Calculated properties

We ran DFT (PBEsol) on inverse perovskite Ba3PbO (Pm-3m) and found that its G_H is 27.02 GPa, its polycrystalline Young's modulus (Hill) is 66.13 GPa, its C11 is 74.31 GPa, its C12 is 22.68 GPa, its C44 is 27.85 GPa and its Hill-averaged Poisson ratio is 0.224.
When TiO2 (titanium dioxide) (P3121, no. 152) is calculated with MACE-MPA-0+D3(BJ) (machine-learned potential), the G_H is 11.22 GPa, the polycrystalline Young's modulus (Hill) is 26.37 GPa, the C11 is 35.73 GPa, the C12 is 6.62 GPa, the C13 is 1.20 GPa and the C33 is 32.95 GPa. When TiO2 (phase not stated) is measured, the Young's modulus is 280 GPa (typical, dense ceramic). When TiO2 (rutile, P42/mnm) is measured, the shear modulus is 111 GPa.
We ran MACE-MPA-0 (machine-learned potential) on TiBi2AlO6 (R3) and found that its G_H is 42.57 GPa, its polycrystalline Young's modulus (Hill) is 113.6 GPa, its C11 is 210.3 GPa, its C12 is 121.5 GPa, its C13 is 63.24 GPa and its C33 is 148.2 GPa.
When AlCu4Si (P-6m2, no. 187) is calculated with SevenNet-0 (machine-learned potential), the G_H is 11.20 GPa, the polycrystalline Young's modulus (Hill) is 32.65 GPa, the C11 is 180.0 GPa, the C12 is 139.1 GPa, the C13 is 87.49 GPa and the C33 is 186.3 GPa.
We ran PET-OMat-S (machine-learned potential) on Mo6PtAl (Pm-3) and found that its G_H is 88.56 GPa, its polycrystalline Young's modulus (Hill) is 233.9 GPa, its C11 is 371.7 GPa, its C12 is 140.3 GPa and its C44 is 73.99 GPa.
We ran MACE-MPA-0+D3(BJ) (machine-learned potential) on BiSbTe2 (P3m1, no. 156) and found that its G_H is 17.35 GPa, its polycrystalline Young's modulus (Hill) is 45.50 GPa, its C11 is 66.51 GPa, its C12 is 23.92 GPa, its C13 is 32.36 GPa and its C33 is 51.90 GPa.
We ran MACE-MPA-0 (machine-learned potential) on δ′-niobium nitride (P63/mmc, no. 194) and found that its G_H is 184.4 GPa, its polycrystalline Young's modulus (Hill) is 470.8 GPa, its C11 is 584.9 GPa, its C12 is 186.4 GPa, its C13 is 254.9 GPa and its C33 is 609.3 GPa. Experiment gives NbN (hexagonal epsilon-NbN, P63/mmc) a shear modulus of 200.5 GPa (ceramic, 300 K, ultrasonic interferometry). Experiment gives NbN (ε, hexagonal, P63/mmc) a Young's modulus of 480 GPa.
When C2NbSi (P63mc, no. 186) is calculated with SevenNet-0 (machine-learned potential), the G_H is 67.28 GPa, the polycrystalline Young's modulus (Hill) is 181.0 GPa, the C11 is 300.8 GPa, the C12 is 135.8 GPa, the C13 is 139.7 GPa and the C33 is 319.1 GPa.
When AuCu3-type YIn3 (Pm-3m) is calculated with r2SCAN meta-GGA, the G_H is 28.16 GPa, the polycrystalline Young's modulus (Hill) is 73.13 GPa, the C11 is 97.36 GPa, the C12 is 41.99 GPa, the C44 is 28.49 GPa and the Hill-averaged Poisson ratio is 0.298.
We ran DFT-LDA on ordered SnPbSe1.5Te0.5 (P4/mmm, no. 123) and found that its G_H is 33.20 GPa, its polycrystalline Young's modulus (Hill) is 83.02 GPa, its C11 is 149.2 GPa, its C12 is 8.70 GPa, its C13 is 8.46 GPa and its C33 is 149.2 GPa.
We ran PET-OMat-S (machine-learned potential) on ZrGe (zirconium monogermanide) (Fm-3m, no. 225) and found that its G_H is 37.86 GPa, its polycrystalline Young's modulus (Hill) is 101.5 GPa, its C11 is 254.9 GPa, its C12 is 31.45 GPa and its C44 is 14.54 GPa.
We ran r2SCAN meta-GGA on cubic cadmium selenide (F-43m, no. 216) and found that its G_H is 15.38 GPa, its polycrystalline Young's modulus (Hill) is 42.00 GPa, its C11 is 63.45 GPa, its C12 is 46.23 GPa and its C44 is 22.68 GPa. Measurements on CdSe (F-43m) find a Young's modulus of 53 GPa (film, on GaSb (211)B substrate, nanoindentation). Measurements on CdSe (P63mc) find a shear modulus of 15.29 GPa (polycrystal, 295 K, from pulse-echo speeds of sound).